Calculated properties

We ran DFT-PBE on HgZnO2 (space group Cmmm, #65) and found that its ΔHf is -0.8 eV per atom. When the (0001) W4Cr surface (space group R-3m, #166) (4.5 Å thick film) is calculated with PET-OMat-S (machine-learned potential), the E_surf is 3.6 J/m2. We ran DFT-PBE on the (11-20) Mg2AsI surface (space group R3m, #160) (4.5 Å thick film) and found that its mean NN distance is 2.583 Å, its separation of the film's two opposite outermost atomic planes is 3.042 Å and its separation of the closest pair of atoms is 2.488 Å. We ran DFT-PBE on B2 ScAl and found that its cell volume per atom is 19 A^3/atom. When the (001) orthorhombic manganese phosphide surface (11.7 Å thick film) is calculated with DFT-PBE, the mean NN distance is 2.271 Å, the separation of the film's two opposite outermost atomic planes is 10.95 Å and the separation of the closest pair of atoms is 2.251 Å. We ran DFT-PBEsol on the (001) zirconium titanate surface (space group I4_1/a, #88) (7.8 Å thick film) and found that its conduction band minimum below the vacuum level is 4.3 eV. We ran DFT (LDA) on the (10-10) surface of wurtzite MgO (space group P63mc) (14.3 Å film) (remark: doubtful: it includes the strain energy of another functional's geometry) and found that its E_surf is 1.5 J/m2. Experimentally, MgO (Fm-3m) has a mean surface energy of 1.2 J/m² (approximate). We ran DFT-PBEsol on a sheet of Hf3Se5S and found that its mean NN distance is 2.595 Å, its thickness between the outermost atoms is 3.162 Å, its lattice constant a is 6.385 Å, its average distance d_avg from Se to the 3 nearest atoms is 2.656 Å and its average distance d_avg from S to the 3 nearest atoms is 2.519 Å. We ran DFT-PBE on In5PAs4 (space group R3m, #160) and found that its cell volume per atom is 29 A^3/atom. We ran DFT-PBEsol on Y substituting for Ca in anhydrite (CaSO4) (space group Cmcm) (25% Y) and found that its lattice constant a is 7.019 Å, its b lattice parameter is 6.183 Å, its lattice constant c is 7.034 Å, its average nearest-neighbor distance at the 8-coordinate dopant site is 2.455 Å and its relative change in volume per atom is 0.807 %. We ran DFT-PBE on Sb substituting for Si in alpha-quartz SiO2 (space group P3121) (11.1% Sb) and found that its total magnetization of the cell is 1 Bohr magnetons and its largest atomic spin magnetic moment is 0.489 Bohr magnetons. When the (100) ruthenium disulfide surface (space group Pnnm, #58) (9.0 Å thick film) is calculated with DFT-PBEsol, the calculated band gap Eg is 0.0 eV. In experiments on bulk RuS2 (Pa-3), the band gap is 1.4 eV. We ran DFT-HSE06 on indium replacing tin in SnGeS4 (space group P3m1, #156) (on 1 of 4 sublattice sites) and found that its calculated maximum bandgap in the neighbourhood of the Fermi energy is 0.787 eV, its calculated HOMO-LUMO energy gap ΔEHL is 0.000 eV, its total magnetization of the cell is 1 Bohr magnetons and its largest atomic spin magnetic moment is 0.120 Bohr magnetons. When a sheet of SnSSe (space group Cm) (2 layers) is calculated with PBE+D3 (remark: doubtful), the E_vac − E_VBM is 6.3 eV. When Ge substituting for B in KBBF (KBe2BO3F2) (space group R32) (1 in 4) is calculated with PBE+D3, the calculated maximum bandgap in the neighbourhood of the Fermi energy is 3.567 eV and the calculated HOMO-LUMO energy gap ΔEHL is 0.983 eV. Experiment gives undoped KBe2BO3F2 (R32) an optical gap of 8.43 eV (UV absorption edge). When Cd2Zn3S5 (space group R3m) is calculated with MACE-MPA-0 (machine-learned potential), the cell volume per atom is 23 A^3/atom. When a sheet of CuSnO2 (space group P4mm, #99) (3 ML) is calculated with rev-vdW-DF2, the cleavage energy Ecl is 0.3 J/m2. When a sheet of W2S3Se (space group Cm, #8) (3 ML) is calculated with DFT (LDA), the calculated band gap Eg is 0.9 eV. When a sheet of CdBiO2Cl is calculated with SCAN, the conduction band minimum below the vacuum level is 3.6 eV. When the (110) lithium surface (space group Fm-3m, #225) (10.7 Å thick film) is calculated with DFT-r2SCAN, the WF is 2.9 eV. In experiments on Li (bcc, Im-3m), the work function is 2.93 eV (298 K). We ran DFT-PBEsol on the (110) CuAu-type NaBi surface (12.0 Å thick film) and found that its WF is 3.6 eV. We ran DFT-r2SCAN on gold replacing nickel in nickel monosilicide (space group Pmmn, #59) (on 1 of 16 sublattice sites) and found that its lattice constant a is 3.161 Å, its b lattice parameter is 3.161 Å, its lattice constant c is 4.681 Å, its average nearest-neighbor distance at the 10-coordinate dopant site is 2.586 Å and its relative change in volume per atom is 3.383 %. When Si substituting for Ge (10-fold site) in MoGe2 (space group Pnma) (12.5% Si) is calculated with DFT-PBEsol, the D(E) averaged from about 0.4 eV below to about 0.4 eV above EF is 0.140 states/eV per atom. When a neutral missing nitrogen atom in molybdenum mononitride (space group P6_3/mmc, #194) (N-rich limit, 32-atom supercell) is calculated with LAK (remark: doubtful: it includes the strain energy of another functional's geometry), the ΔEf is 1.4 eV. We ran DFT (LDA) on the (010) surface of Ti2VCN2 (space group Immm) (4.2 Å film) (remark: doubtful: it includes the strain energy of another functional's geometry) and found that its E_surf is 2.0 J/m2. We ran B3LYP on Hf4Zr3TiS16 (space group P-3m1) and found that its calculated band gap Eg is 1.6 eV. When NaLiAl2O4 (space group C2221) is calculated with DFT-PBEsol, the hole effective mass (harmonic mean over directions) is 2.647 m₀, the VRH shear modulus G is 43.41 GPa, the Young's modulus E in the Hill approximation is 111.6 GPa, the largest normal-mode wavenumber at the simulation cell's Brillouin-zone center is 861.5 cm⁻¹, the LiAlO2–NaAlO2 mixing energy (P41212 endmembers as reference) is 21.05 meV/atom and the Hill-averaged Poisson ratio is 0.285. When the (10-10) surface of wurtzite AlP (space group P63mc) (16.7 Å film) is calculated with DFT-PBEsol, the E_vac − E_VBM is 5.7 eV. We ran DFT-r2SCAN on a neutral missing sulfur atom (site 2 of 3) in Hg5S3Te2 (space group Cm, #8) (vs. pure elements, 30 atoms/cell) and found that its ΔEf is 1.1 eV. When hafnium replacing yttrium in TbYFe4 (space group F-43m, #216) (on 1 of 4 sublattice sites) is calculated with DFT-PBEsol, the total magnetization of the cell is 48.19 Bohr magnetons and the largest atomic spin magnetic moment is 5.710 Bohr magnetons. We ran SevenNet-l3i5 (machine-learned potential) on the (10-10) hcp lutetium surface (15.2 Å thick film) and found that its E_surf is 0.7 J/m2. We ran MACE-MPA-0 (machine-learned potential) on the (100) surface of orthorhombic NiGe (space group Pnma) (5.4 Å film) and found that its E_surf is 1.4 J/m2.